Calculated properties

According to DFT (r2SCAN), a thin (110)-oriented layer of Co4Ni (approx. thickness: 8 Å, orientation: {210} (parent cubic basis)) has a WF of 4.33 eV.
At the HSE06@PBE level, MgTe [F-43m] shows a calculated band gap of 3.19 eV. In experiments on it, the band gap is 3.6 eV.